monoclinic IrPdNi2Si2Ge2 (Pm) by r²SCAN -> volume 14 Å³ per atom
tetragonal Pb4SSe3 (P4/mmm) by PET-OMat-S (machine-learned potential) -> volume 29 Å³ per atom
cubic TiMo (Pm-3m) by PET-MAD-S 1.6 (machine-learned potential) -> volume 16 Å³ per atom
orthorhombic NiCdSn8 (C222) by PBEsol -> volume 24 Å³ per atom
rhombohedral NaTaO3 (R3c) by MACE-MPA-0 (machine-learned potential) -> volume 12 Å³ per atom; vs measured: NaTaO3 (Pnma): volume = 12.54 Å³/atom (diffraction)
orthorhombic FeNi3 (Pmmm) by WC -> volume 11 Å³ per atom; vs measured: FeNi3 (Pm-3m): volume = 11.14 Å³/atom (diffraction)
tetragonal AuGaTe2 (P4/nmm) by PBE+D3(BJ) -> volume 24 Å³ per atom
orthorhombic TlNbS3 (Pnma) by r²SCAN -> volume 24 Å³ per atom
tetragonal BaCaHfZrO6 (I-4) by r²SCAN -> volume 14 Å³ per atom
ScYN2 (P4/mmm) by PET-MAD-S 1.6 (machine-learned potential) -> volume 13 Å³ per atom
tetragonal AgGaO2 (I-42d) by MACE-MPA-0 (machine-learned potential) -> volume 14 Å³ per atom; vs measured: AgGaO2 (Pna21): volume = 13.59 Å³/atom (293 K, diffraction)
rocksalt ScN by PET-MAD-S 1.6 (machine-learned potential) -> volume 11 Å³ per atom; vs measured: volume = 10.94 Å³/atom (diffraction)
cubic WMoO6 (Fm-3m) by PBE (remark: doubtful: the cell isn't fully relaxed) -> volume 14 Å³ per atom
trigonal MnRhAsBi (P3m1) by PBE -> volume 20 Å³ per atom
Th2N2BrCl (P21/m), -1.5% biaxial strain in the (001) plane by MACE-MPA-0 (machine-learned potential) -> volume 20 Å³ per atom
orthorhombic AuCuIn (Cmcm) by PET-MAD-S 1.6 (machine-learned potential) -> volume 17 Å³ per atom